Computed values

| formula | symmetry | case | experimental value | method | remark | result |
|---|---|---|---|---|---|---|
| W3S5Te | - | sheet | - | r2SCAN | - | theoretical maximum gap around the Fermi energy 1.956 eV; theoretical E$_{gap}$ (HOMO-LUMO) 1.956 eV |
| LuKS$_2$ | C2/m | P on the S site, doped at 1 in 18, biaxially strained by -1.5% in the (10$\bar{1}$0) plane | LuKS2 (R-3m): optical gap 4.03 eV (at room temperature, by photoluminescence excitation, on Eu-doped single-crystalline platelets) | r2SCAN0 | doubtful | theoretical maximum gap around the Fermi energy 1.740 eV |
| AlGa$_2$N$_3$ | P6$_3$mc | neutral Ga vacancy defect (site 2 of 2), supercell of 36 atoms | AlGa2N3 (alloy, P63mc): band gap 4.09 eV (film, photoluminescence peak) | PBE | - | theoretical maximum gap around the Fermi energy 1.498 eV; theoretical E$_{gap}$ (HOMO-LUMO) 0.187 eV |
| SnTiBa$_2$O$_6$ | Fm$\bar{3}$m | neutral Sn-on-Ti antisite, supercell of 40 atoms | - | LDA | - | theoretical maximum gap around the Fermi energy 2.888 eV; theoretical E$_{gap}$ (HOMO-LUMO) 2.888 eV |
| SiGe3O8 | Immm | - | - | HSE06 | - | theoretical maximum gap around the Fermi energy 4.270 eV; theoretical E$_{gap}$ (HOMO-LUMO) 4.270 eV |
| WSe$_2$ | - | Nb on the W site in a sheet, dopant: Nb, 25% | - | PBE | - | theoretical maximum gap around the Fermi energy 1.638 eV; theoretical E$_{gap}$ (HOMO-LUMO) 0.000 eV |
| Al$_2$GaInO$_6$ | R3 | Zn on the In site, 1 in every 4 substituted | - | PBEsol | - | theoretical maximum gap around the Fermi energy 3.228 eV; theoretical E$_{gap}$ (HOMO-LUMO) 0.000 eV |
| ordered LiCl$_{0.5}$Br$_{0.5}$ | P4/mmm | neutral Cl-on-Br antisite, supercell of 32 atoms | - | HSE06@PBE | - | theoretical maximum gap around the Fermi energy 6.556 eV; theoretical E$_{gap}$ (HOMO-LUMO) 6.556 eV |
| Tl$_2$O | - | F on the O site in a sheet, 1 in every 12 substituted | - | LDA | - | theoretical maximum gap around the Fermi energy 0.632 eV; theoretical E$_{gap}$ (HOMO-LUMO) 0.000 eV |
| MoSeTe | P$\bar{6}$m2 | - | - | r2SCAN | - | theoretical maximum gap around the Fermi energy 0.575 eV; theoretical E$_{gap}$ (HOMO-LUMO) 0.575 eV |
| MgCd$_2$S$_3$ | P3m1 | As on the S site (next to 1 Cd and 3 Mg), 1 in every 12 substituted | - | HSE06 | - | theoretical maximum gap around the Fermi energy 1.721 eV; theoretical E$_{gap}$ (HOMO-LUMO) 0.000 eV; total spin moment m$_s$ of the cell 1 μ_B; largest local spin magnetic moment μ$_{spin}$ 0.351 μ_B |
| wurtzite ZnS | P63mc | Fe substituting for Zn, 25% Fe | undoped ZnS (2H, P63mc): band gap 3.91 eV (2 K, gap at Gamma) | HSE06 | - | theoretical maximum gap around the Fermi energy 0.464 eV; theoretical E$_{gap}$ (HOMO-LUMO) 0.000 eV; total spin moment m$_s$ of the cell 4 μ_B; largest local spin magnetic moment μ$_{spin}$ 3.576 μ_B |
| Pb$_4$S$_2$SeTe | P2/m | - | - | HSE06@PBE | - | theoretical maximum gap around the Fermi energy 0.633 eV; theoretical E$_{gap}$ (HOMO-LUMO) 0.633 eV |
| In2GaAlN4 | Pm | - | - | HSE06 | - | theoretical maximum gap around the Fermi energy 1.882 eV; theoretical E$_{gap}$ (HOMO-LUMO) 1.882 eV |
| Mo$_2$WS$_4$Se$_2$ | P3m1 | Br on the Se site (next to 3 Mo), 1 in every 8 substituted | - | r2SCAN+rVV10 | - | theoretical maximum gap around the Fermi energy 0.327 eV; theoretical E$_{gap}$ (HOMO-LUMO) 0.000 eV |
| TiSiC$_2$ | R3m | N on the C site (next to 1 Si and 3 Ti), 1 in every 14 substituted | - | PBEsol | doubtful: the moment doesn't fit the electron count, so bands are partly filled on this k-mesh | theoretical maximum gap around the Fermi energy 1.298 eV; theoretical E$_{gap}$ (HOMO-LUMO) 0.000 eV |